DFT results

Task: estimate the PBE0@PBE result for phenacite-type Ge3N4 (+2% (0001) biaxial strain, out-of-plane dimension fixed).
Answer: calculated smallest direct gap 3.434 eV

Q: What does HSE06@PBE give for Lu2Ge2O5 [P-3m1, #164]?
A: The calculated smallest direct gap is 1.863 eV.

Task: estimate the PBE0@PBE result for β-quartz SiO2 (+1% uniaxial deformation along [0001], cell otherwise fixed).
Answer: calculated smallest direct gap 8.257 eV
In the lab, unstrained SiO2 (P42/mnm) shows an optical gap of 8.75 eV (single crystal, 290 K, optical absorption threshold).

Task: estimate the PBEsol result for cubic LaAlO3 [Pm-3m, #221] (under uniaxial strain of -2% in the [110] direction).
Answer: calculated smallest direct gap 3.314 eV
Experiment gives unstrained LaAlO3 (perovskite, R-3c) a band gap of 5.6 eV.

Q: What does HSE06@PBE give for a two-dimensional (2D) nanosheet of GeSb2Se2Te2 (remark: doubtful: the step to a band edge, which was taken from another method's bands, may not hold here)?
A: The calculated smallest direct gap is 0.502 eV.

Q: What does PBEsol give for MgCuP [Pnma, #62] (+2% (100) biaxial strain) (remark: doubtful: the gap is so narrow that the bands may be crossed or inverted)?
A: The calculated smallest direct gap is 0.550 eV.

Q: What does HSE06@PBE give for RbNaH2O2 [Pm, #6]?
A: The calculated smallest direct gap is 4.342 eV.

Q: What does GW (G₀W₀@PBE) give for ordered Sn0.25Si0.75 [R3m, #160]?
A: The calculated smallest direct gap is 0.907 eV.

Task: estimate the PBE0@PBE result for LiInHf2O6 [R3].
Answer: calculated smallest direct gap 6.656 eV

Task: estimate the PBE0 result for zinc-blende ZnS.
Answer: calculated smallest direct gap 4.159 eV
As measured, it has a band gap of 3.66 eV (β).

Task: estimate the r2SCAN result for Na2TeO3 [Pma2] (-0.75% uniaxial strain along [100]).
Answer: calculated smallest direct gap 3.581 eV

Task: estimate the HSE06 result for CO2 [P6222] (at 3 GPa).
Answer: calculated smallest direct gap 8.749 eV

Q: What does B3LYP give for GaP [F-43m] (on the lattice of GaAs)?
A: The calculated smallest direct gap is 2.009 eV.
In experiments on unstrained GaP (F-43m), the smallest direct gap is 2.74 eV (approximate).

Task: estimate the HSE06@PBE result for a two-dimensional (2D) nanosheet of ordered W0.5Mo0.5S2 (uniaxial ΔL/L_0 = +1% along the in-plane direction orthogonal to a shortest lattice vector).
Answer: calculated smallest direct gap 2.222 eV

Task: estimate the LDA result for Zr3N4 [Fd-3m] (on the lattice of Sn3N4) (remark: doubtful).
Answer: calculated smallest direct gap 0.579 eV
In the lab, unstrained Zr3N4 (cubic (c-Zr3N4), I-43d) shows a band gap of 1.6 eV.

Task: estimate the optB88-vdW result for KLaZr2O6 [I-42m].
Answer: calculated smallest direct gap 3.752 eV

Task: estimate the LDA result for Y2ScInN4 [C2/m, #12] (+2.4% uniaxial deformation along [001], cell otherwise fixed).
Answer: calculated smallest direct gap 1.398 eV

Q: What does r²SCAN+D3(BJ) give for MgZnBi4O12 [Pm, #6] (+1.6% (001) biaxial strain)?
A: The calculated smallest direct gap is 0.384 eV.

Task: estimate the PBE result for YSi2NbO8 [I-4, #82] (-0.75% (100) biaxial strain).
Answer: calculated smallest direct gap 2.716 eV

Q: What does PBE0@PBE give for InGaPAs [Cm, #8]?
A: The calculated smallest direct gap is 1.781 eV.

Q: What does B3LYP give for ordered Sc0.5Al0.5N [P3m1, #156]?
A: The calculated smallest direct gap is 4.809 eV.

Task: estimate the GW (G₀W₀@PBE) result for tetragonal BiOCl (at p = 6 GPa).
Answer: calculated smallest direct gap 3.719 eV
Measurements on BiOCl (P4/nmm) at ambient pressure find a smallest direct gap of 3.5 eV (298 K, optical absorption).

Task: estimate the PBE result for BaCaSn2O6 [P4/mmm] (on the lattice of SrCaSn2O6).
Answer: calculated smallest direct gap 1.978 eV

Task: estimate the PBEsol result for a two-dimensional (2D) nanosheet of PtSe2 (+1.5% in-plane biaxial strain).
Answer: calculated smallest direct gap 1.381 eV

Q: What does HSE06@PBE give for SrPbHf2O6 [Pmm2, #25]?
A: The calculated smallest direct gap is 4.772 eV.

Q: What does HSE06@PBE give for ordered GaP0.5As0.5 [Pmn21, #31]?
A: The calculated smallest direct gap is 1.894 eV.
Experimentally, GaP0.5As0.5 (alloy, F-43m) has a smallest direct gap of 2.04 eV (polycrystal, 1e+17 carriers per cm³, 300 K, electroreflectance).

Task: estimate the MS2 result for MgSiN2 [P-6m2, #187].
Answer: calculated smallest direct gap 0.759 eV
When MgSiN2 (Pna21) is measured, the smallest direct gap is 6.35 eV (film, optical transmittance).

Task: estimate the r2SCAN result for InGaAlP3 [P3m1, #156] (+1% (0001) biaxial strain).
Answer: calculated smallest direct gap 1.445 eV

Task: estimate the PBE result for HfZrO4 [Pc].
Answer: calculated smallest direct gap 3.854 eV

Q: What does rSCAN give for NaLaHfTiO6 [F-43m]?
A: The calculated smallest direct gap is 2.894 eV.

Task: estimate the LAK result for KCNTe [Pbcm, #57].
Answer: calculated smallest direct gap 3.296 eV

Task: estimate the HSE06@PBE result for In2AlN3 [P3m1, #156] (-1% (0001) biaxial strain).
Answer: calculated smallest direct gap 1.204 eV